{"formula": "Cu2MnTiO6", "sg": "P1", "xc": "r²SCAN+U", "calculated min. direct gap [eV]": 0.36}
{"formula": "Li2Y2FeS5", "sg": "C2/m", "xc": "DFT-r2SCAN", "calculated min. direct gap [eV]": 0.87}
{"formula": "Sc3BeC2H2F", "sg": "P6_3mc", "xc": "DFT-HSE06", "calculated min. direct gap [eV]": 1.70}
{"formula": "Rb3Li(O2)4", "sg": "I4/mmm", "xc": "DFT-HSE06", "calculated min. direct gap [eV]": 0.45}
{"formula": "ZnTiN2", "sg": "I-42d", "xc": "DFT-HSE06", "calculated min. direct gap [eV]": 3.70}
{"formula": "LaYMgO4", "sg": "Pnma", "xc": "r²SCAN+rVV10", "calculated min. direct gap [eV]": 4.33}
{"formula": "KSrFe3O6", "sg": "C222_1", "xc": "DFT-r2SCAN", "calculated min. direct gap [eV]": 2.44}
{"formula": "CuMgGe3N5", "sg": "P2_1", "xc": "DFT-r2SCAN", "calculated min. direct gap [eV]": 0.50}
{"formula": "Sn2Sb2Te5", "sg": "P-3m1", "xc": "r²SCAN+rVV10", "calculated min. direct gap [eV]": 0.26}
{"formula": "ilmenite NaSbO3", "sg": "R-3", "xc": "LAK", "calculated min. direct gap [eV]": 3.80, "observed": "band gap = 3.6 eV (ilmenite)"}
{"formula": "Mg6Sn5P12", "sg": "I-43m", "xc": "DFT-HSE06", "calculated min. direct gap [eV]": 1.13, "calculated electronic band gap E_g with SOC included [eV]": 0.99}
{"formula": "BaIn2O4", "sg": "P2_1/c", "xc": "r²SCANh", "calculated min. direct gap [eV]": 2.66, "calculated electronic band gap E_g with SOC included [eV]": 2.66, "density [g/cm3]": 6.97, "decomposition energy ΔE_d (compound minus competing phases) [meV atom⁻¹]": 19, "observed": "band gap = 2.8 eV (monoclinic, powder, diffuse reflectance)"}
{"formula": "Sr2NbMoO6", "sg": "P21/c", "xc": "DFT-HSE06", "calculated min. direct gap [eV]": 1.66, "density [g/cm3]": 5.92, "decomposition energy ΔE_d (compound minus competing phases) [meV atom⁻¹]": -5}
{"formula": "ScGa3N4", "sg": "P3m1", "xc": "DFT-r2SCAN", "calculated min. direct gap [eV]": 2.53}
{"formula": "Mg2WO5", "sg": "P-1", "case": "no spin", "xc": "r²SCAN+U", "calculated min. direct gap [eV]": 3.99}
{"formula": "NaCl-type BaS", "xc": "DFT-HSE06", "calculated min. direct gap [eV]": 3.25, "observed": "smallest direct gap = 3.94 eV (NaCl structure, 2 K, at X)"}